1. TiVSn2S8 (P-3m1, #164), biaxial ε∥ = -3.6%, (0001) plane: r2SCAN+D3(BJ) net magnetic moment μ 0.1 Bohr magnetons per atom
2. U3ReO12 (Im-3m, #229), biaxial ε∥ = +1.5%, (110) plane: DFT-PBEsol net magnetic moment μ 0.0 Bohr magnetons per atom
3. MnGaAl2 (I4/mmm, #139): DFT (LDA) net magnetic moment μ 0.4 Bohr magnetons per atom
4. CsNa2Mn2F7 (I4/mmm, #139): DFT (r2SCAN) net magnetic moment μ 0.0 Bohr magnetons per atom
5. WCoNi2Ge2 (P4mm, #99): DFT-PBEsol net magnetic moment μ 0.1 Bohr magnetons per atom
6. LaCoZn3 (Pm-3m): DFT (r2SCAN) net magnetic moment μ 0.2 Bohr magnetons per atom
7. Pt2NiGa (P4/mmm, #123): SCAN net magnetic moment μ 0.2 Bohr magnetons per atom
8. VCo3 (I4/mmm), on the lattice of VPd3: mBEEF (remark: doubtful: the run may have ended in a false, metastable or unconverged electronic or spin state) net magnetic moment μ 1.7 Bohr magnetons per atom
9. Ca2CoO3 (Immm, #71), lattice fixed to that of Ca2MnO3: DFT-PBEsol net magnetic moment μ 0.0 Bohr magnetons per atom
10. Nb4ZrFe5 (P4/mmm, #123), pressure: 6 GPa: DFT-PBEsol net magnetic moment μ 0.4 Bohr magnetons per atom
11. AuSnCo6In4 (P3m1, #156): DFT (r2SCAN) net magnetic moment μ 0.7 Bohr magnetons per atom
12. Heusler Co2MnGa (Fm-3m, #225): rVV10 net magnetic moment μ 1.0 Bohr magnetons per atom [experimental value: saturation moment per atom = 1 μB (L21 full Heusler, single crystal, SQUID magnetometry)]
13. Pu3Al (P4mm), +3.6% biaxial strain in the (001) plane, other dimensions held: DFT (r2SCAN) net magnetic moment μ 0.0 Bohr magnetons per atom
14. Sc2Fe3Ir (R-3m, #166), all spins aligned parallel: LDA+SOC net magnetic moment μ 0.7 Bohr magnetons per atom
15. NpIr2Ge2 (I4/mmm, #139): DFT (r2SCAN) net magnetic moment μ 0.8 Bohr magnetons per atom
16. MnFe3Ni12 (P4/mmm, #123), +1% uniaxial deformation along [110]: TM net magnetic moment μ 1.2 Bohr magnetons per atom
17. Ca2MnO3 (Immm, #71): hybrid DFT (HSE06) net magnetic moment μ 0.0 Bohr magnetons per atom
18. Ce2AsCl2I (P4mm, #99), +3% uniaxial deformation along [001]: DFT (LDA) net magnetic moment μ 0.3 Bohr magnetons per atom
19. wolframite nickel(II) tungstate, up-down-up-down spin configuration: PBEsol+U net magnetic moment μ 0.0 Bohr magnetons per atom
20. Fe2NiAl3 (P4/mmm), on the lattice of Fe2IrAl3: DFT (r2SCAN) net magnetic moment μ 0.6 Bohr magnetons per atom
21. VRuFe2 (P4/mmm, #123): PBEsol+SOC net magnetic moment μ 0.5 Bohr magnetons per atom
22. MnRuP (P-62m): optB88-vdW (remark: not the ground state) net magnetic moment μ 1.3 Bohr magnetons per atom
23. UCoSb2 (P4/nmm, #129): hybrid DFT (HSE06) (remark: not the ground state) net magnetic moment μ 0.8 Bohr magnetons per atom
24. Fe2Ni (P-3m1, #164): DFT (LDA) net magnetic moment μ 1.8 Bohr magnetons per atom
25. K2ZnCoH6 (P-3m1, #164): DFT (LDA) net magnetic moment μ 0.0 Bohr magnetons per atom
26. CrRh3 (Pm-3m, #221), biaxial ε∥ = +1%, (001) plane: DFT (r2SCAN) net magnetic moment μ 0.4 Bohr magnetons per atom
27. Mn2Ni3 (R-3m, #166), biaxial ε∥ = -1.2%, (10-10) plane: DFT-PBEsol (remark: doubtful) net magnetic moment μ 0.3 Bohr magnetons per atom
28. FeNi5 (P4/mmm), +3% biaxial strain in the (001) plane, other dimensions held: DFT (r2SCAN) net magnetic moment μ 1.1 Bohr magnetons per atom
29. Pt3Ni4Cu (I4/mmm), at 10 GPa: rVV10 net magnetic moment μ 0.4 Bohr magnetons per atom
30. D03 trimanganese silicide: DFT (r2SCAN) (remark: doubtful: the run may have ended in a false, metastable or unconverged electronic or spin state) net magnetic moment μ 0.8 Bohr magnetons per atom
31. NpCuS2 (P21/c, #14): PBE0-1/3 net magnetic moment μ 1.0 Bohr magnetons per atom
32. Sc4TiAsTe2 (P2/m, #10): r2SCAN+rVV10 (remark: not the ground state) net magnetic moment μ 0.4 Bohr magnetons per atom